Benchmark for Pr2O3 (P-3m1)

Formation energy. Calculations give -3.792 eV/atom with LAK, -3.328 eV/atom with SevenNet-0 (machine-learned potential), -3.298 eV/atom with SevenNet-l3i5 (machine-learned potential), -3.788 eV/atom with r2SCAN, -3.435 eV/atom with PBEsol and -3.459 eV/atom with MACE-MPA-0 (machine-learned potential). Measurements give -1810 kJ/mol, or -3.751 eV/atom (formation enthalpy, powder, 298 K, solution calorimetry).

Lattice constant c. Calculations give 5.858 Å with PBEsol. Measurements give 6 Å (powder X-ray diffraction) and 6.018 Å (La2O3 type).

Band gap. Calculations give 0.00 eV with PBEsol, 0.00 eV with LDA, 0.29 eV with r2SCAN, 0.27 eV with MS2, 0.60 eV with LAK and 0.00 eV with WC. Experiment gives 3.9 eV (single crystal, optical absorption edge).

Density. Calculations give 7.554 g/cm³ with PBEsol. Measurements give 6.88 g/cm³ (trigonal) and 7.07 g/cm³ (hexagonal, printed as relative density).

Lattice constant a. Calculations give 3.78 Å with PBEsol. In the lab it is 3.859 Å (trigonal), 3.857 Å (hexagonal), 3.858 Å (hexagonal) and 3.85 Å (A-type (hexagonal La2O3 type)).